{"formula": "BaCa2Mg", "sg": "P4mm", "case": "(110) surface, 8.7 Å film", "xc": "r²SCAN+SOC", "calculated band gap [eV]": 0.00}
{"formula": "ferrous sulphate", "sg": "Pmn21, No. 31", "xc": "HISS", "remark": "not the ground state", "calculated band gap [eV]": 5.78}
{"formula": "TlLa5Se2S2", "sg": "Cm, No. 8", "xc": "r2SCAN meta-GGA", "calculated band gap [eV]": 0.00}
{"formula": "ordered In0.5Ga0.5P0.5As0.5", "sg": "Pmm2, No. 25", "case": "(100) surface, 10.1 Å slab", "xc": "HSE06 hybrid DFT", "calculated band gap [eV]": 1.38}
{"formula": "Mg4Rh3Cu", "sg": "I4/mmm", "case": "(100) surface, 10.9 Å film", "xc": "HSE06 hybrid DFT", "calculated band gap [eV]": 0.00}
{"formula": "ordered AlP0.6As0.4", "sg": "C2, No. 5", "case": "(100) surface, 8.8 Å slab", "xc": "HISS", "calculated band gap [eV]": 1.22}
{"formula": "Tl2MgSiTe4", "sg": "I-42m, No. 121", "case": "(100) surface, 16.7 Å slab", "xc": "DFT (PBEsol)", "calculated band gap [eV]": 0.71}
{"formula": "Sc4Zn3Al", "sg": "R-3m", "case": "(11-20) surface, 11.7 Å film", "xc": "HSE12", "calculated band gap [eV]": 0.00}
{"formula": "MgZn2O3", "sg": "Pmn21", "xc": "vdW-DF3-opt1", "calculated band gap [eV]": 1.21, "observed": "MgZn2O3 (alloy, P63mc): band gap = 3.99 eV (film, optical transmission)"}
{"formula": "Mn2SSe2", "sg": "R-3m", "case": "sheet, 2 layers", "xc": "HSEsol", "calculated band gap [eV]": 0.00}
{"formula": "ordered Cs0.75Rb0.25BrF", "sg": "Amm2, No. 38", "xc": "HSE06 hybrid DFT", "calculated band gap [eV]": 3.90}
{"formula": "Zn2MgP2", "sg": "P-3m1, No. 164", "case": "(11-20) surface, 7.8 Å slab", "xc": "DFT (PBEsol)", "calculated band gap [eV]": 0.90}
{"formula": "PdIrHf2", "sg": "C2/m, No. 12", "xc": "HSE06 hybrid DFT", "calculated band gap [eV]": 0.00}
{"formula": "Sn6Cu3Co", "sg": "P21/c, No. 14", "case": "(001) surface, 18.2 Å slab", "xc": "HSE06 hybrid DFT", "calculated band gap [eV]": 0.00}
{"formula": "GaFeV2", "sg": "Ama2, No. 40", "case": "(110) surface, 7.5 Å slab", "xc": "r2SCAN meta-GGA", "calculated band gap [eV]": 0.00}
{"formula": "ordered Ba0.5Ca0.5", "sg": "P4/nmm, No. 129", "case": "(100) surface, 7.0 Å slab", "xc": "HSE12s", "calculated band gap [eV]": 0.00}
{"formula": "Mg4Pb4TeS3Se4", "sg": "P1", "xc": "r²SCANh", "calculated band gap [eV]": 1.50}
{"formula": "Ga2Zn2Au5", "sg": "C2/m, No. 12", "case": "(110) surface, 7.8 Å slab", "xc": "HSEsol", "calculated band gap [eV]": 0.00}
{"formula": "Zr2Se", "sg": "P63/mmc, No. 194", "xc": "HSE06 hybrid DFT", "calculated band gap [eV]": 0.00}
{"formula": "Ag7Cu2", "sg": "C2/m", "case": "(100) surface, 17.3 Å film", "xc": "r²SCAN+SOC", "calculated band gap [eV]": 0.00}
{"formula": "GaCu2Pt5", "sg": "Pbam, No. 55", "case": "(100) surface, 10.7 Å slab", "xc": "DFT (PBEsol)", "calculated band gap [eV]": 0.00}
{"formula": "Pt4Fe", "sg": "I4/m, No. 87", "case": "(100) surface, 9.2 Å slab", "xc": "HSE06 hybrid DFT", "calculated band gap [eV]": 0.00}
{"formula": "HfScP2", "sg": "R-3m, No. 166", "xc": "MS0", "calculated band gap [eV]": 0.00}
{"formula": "ordered HfTaTe1.5S0.5Se2", "sg": "Cm, No. 8", "xc": "vdW-DF3-opt2", "calculated band gap [eV]": 0.00}